When NiVO3F2 (space group Cmcm) is calculated with PBE+U, the net magnetic moment μ is 0.43 μ_B/atom.

We ran rev-vdW-DF2 on Fe2SSe (space group P4/nmm) (+1.5% biaxial strain in the (001) plane) (remark: doubtful) and found that its unit cell dimension a is 3.654 angstrom, its c lattice constant is 10.30 angstrom, its ρ_calc is 5.378 g cm⁻³, its average nearest-neighbor distance is 2.239 angstrom, its shortest S–X distance (X in the first shell) is 2.178 angstrom and its longest S–neighbour distance in the first coordination sphere is 2.178 angstrom.

When rock-salt barium sulphide (space group Fm-3m) is calculated with GW (G0W0@LDA), the computed lowest direct bandgap is 3.775 eV. Measurements on BaS (Fm-3m) find a smallest direct gap of 3.94 eV (NaCl type, single crystal, 2 K, direct gap at X point).

When InAl2 (space group I4/mmm) is calculated with LDA (remark: doubtful), the mean Fermi speed is 11.58 10⁵ m/s.

When NbLaCa2O6 (space group Pmm2) is calculated with LDA (remark: doubtful: it includes the strain energy of another functional's geometry), the E_f is -3.17 eV per atom.

When MoP (space group P63/mmc) is calculated with r2SCAN, the D(E) averaged from about 0.2 eV below to about 0.2 eV above E_F is 0.401 states/eV per atom.

We ran r2SCAN on Co2PdFe (space group I4/mmm) and found that its D(E) averaged from about 0.2 eV below to about 0.2 eV above E_F is 0.725 states/eV per atom, its mean Fermi speed is 3.965 10⁵ m/s, its spin polarization around the Fermi energy is -63.77 % and its largest local magnetic moment (spin contribution) is 3.039 μB.

When SnGeSi2O8 (space group Immm) (-1% uniaxial strain along [100]) is calculated with PBE0@PBE, the computed VBM–CBM gap is 5.34 eV.

When Cu2PbGeS4 (space group I-4) is calculated with r2SCAN, the directionally averaged hole effective mass (harmonic mean) is 0.831 m0.

When TaSiC2 (space group P3m1) is calculated with PBEsol, the volume per atom is 12.2 A^3/atom.

We ran SevenNet-0 (machine-learned potential) on α-cesium tin triiodide and found that its volume per atom is 49.5 A^3/atom. In the lab, CsSnI3 (Pnma) shows a volume of 43.59 Å³/atom (300 K, diffraction).

When SnSiC2 (space group P-4m2) (+1.5% biaxial strain in the (110) plane) is calculated with MACE-MPA-0 (machine-learned potential), the strain energy E_s is 4.395 meV per atom and the average of the two in-plane principal stresses (tension taken as positive) is 3.490 GPa.

When GeZrO4 (space group Cmmm) (uniaxial strain ∥ [010]: -1%) is calculated with PBEsol (remark: without LO-TO splitting), the top zone-centre optical mode is 795 cm^-1. In experiments on unstrained GeZrO4 (I41/a), the highest zone-centre phonon is 802 cm⁻¹ (powder, Raman spectroscopy).

When Co (space group Fm-3m) (spins alternating (001) planes) is calculated with PW91, the volume per atom is 10.3 A^3/atom. In experiments on Co (Fm-3m), the volume is 11.13 Å³/atom (diffraction).

We ran PET-MAD-S 1.6 (machine-learned potential) on TiCoSi (space group Pnma) and found that its volume per atom is 12.8 A^3/atom.

When ordered Hf0.5Zr0.5NbSi2 (space group Pmmm) is calculated with PET-MAD-S 1.6 (machine-learned potential) (remark: without LO-TO splitting), the top zone-centre optical mode is 360 cm^-1.